Calculated properties

| Compound | Symmetry | Case | Method | Remark | Result | observed |
|---|---|---|---|---|---|---|
| SrLaGa₃ | Cmcm, orthorhombic | - | isotropic Eliashberg theory in r2SCAN | - | T_c from the isotropic Eliashberg equations using r2SCAN with any SOC correction applied 1.0 K | - |
| Lu₂Au₂In | P4/mbm, tetragonal | - | r²SCAN | - | magnetization M 0.00 μB/atom | - |
| ScMn₆Ge₆ | P6/mmm, hexagonal | - | r2SCAN, for the best-conducting or the mean polarisation | above a zero of ε1 at 0.36 eV that is too damped to count | energy ħω_pl of the lowest plasma resonance (highest-conductivity or mean polarisation) 19.19 eV | - |
| Bi2SiO5 | Cmc21 | - | r2SCANh | without LO-TO splitting | highest optical phonon frequency at Γ 1048 cm^-1 | - |
| CdPo | F4̄3m, cubic | - | r2SCAN, intrinsic part, bands filled at 300 K | - | r2SCAN SHC 18 ħ/e S/cm; r2SCAN spin Hall conductivity with spin polarization parallel to the spin current 0 ħ/e S/cm | - |
| Nb₄AlC₃ MAX phase | - | - | phonons alone in r2SCAN, at 300 K | - | electronic mean free path ℓ at T = 300 K 5.6 nm; phonon-limited electrical resistivity at 300 K 42.42 μΩ cm | resistivity = 75 μΩ cm (polycrystal, 295 K) |
| LuMoO₄ | C2/c, monoclinic | - | HSE | - | calculated min. direct gap 1.56 eV; density 7.90 g/cm³; ΔE vs. competing phases 21 meV per atom | - |
| BaBi₂O₆ | P3̄1m, trigonal | - | r²SCAN | - | density 6.87 g/cm³; ΔE vs. competing phases -10 meV per atom; cohesive energy (E_coh) 4.12 eV/atom | - |
| Pr₂NdSi₄ | Immm, orthorhombic | - | rev-vdW-DF2 | - | enthalpy of formation -0.73 eV/atom | - |
| Ni3RhZn4 | Pmmm | (010) surface, no spin | r²SCAN | - | specific surface energy 1.84 J/m^2 | - |
| Rb₅CuO₂S | P4/mmm, tetragonal | - | Kwant, on bands from HSE06 with spin-orbit coupling | or less | forward-bias peak tunneling current -6 log₁₀ of A/cm² | - |
| CeV₂O₅ | Pbam, orthorhombic | temperature: 300 | Boltzmann equation in r2SCAN | without scattering by electrons or spins | r²SCAN-calculated mean κ_ph at 300 K 5.55 W m-1 K-1; lattice contribution to the thermal conductivity along the least conducting axis at 300 K, calculated by solving the BTE with the r²SCAN functional 4.78 W m-1 K-1; r2SCAN Boltzmann-transport lattice thermal conductivity anisotropy (highest/lowest direction) at 300 K 1.46 | - |
| CuGa₃As₂Te₂ | P4̄m2, tetragonal | - | MPB, on r2SCAN with the gap of HSE06 | the shortest wavelength that was tried | shortest wavelength with anomalous dispersion in a waveguide 1630 nm | - |
| Sc₂Mg₂Rh | I4/mmm, tetragonal | - | r²SCAN | - | density 3.91 g/cm³; ΔE vs. competing phases 3 meV per atom; cohesive energy (E_coh) 3.83 eV/atom; density of states at the Fermi level 0.55 per eV per atom | - |
| cubic BaTiO3 | Pm-3m | - | r2SCAN0 | without LO-TO splitting | highest optical phonon frequency at Γ 490 cm^-1 | BaTiO3 (P4mm): highest zone-centre phonon = 515 cm⁻¹ (single crystal, Raman) |
| ordered Ga₀.₅Al₀.₅Sb | I4̄2d, tetragonal | - | HSEsol | - | volume 28.4 Å3/atom | - |